LAK predicts that MgMn [Pm-3m] has a volume of 18 Å³/atom.

PET-OMAD-S (machine-learned potential) gives thortveitite-type In2Ge2O7 [C2/m] (at 6 gigapascals) a volume of 12 Å³/atom. Measurements on In2Ge2O7 (C2/m) at ambient pressure find a volume of 12.54 Å³/atom (diffraction).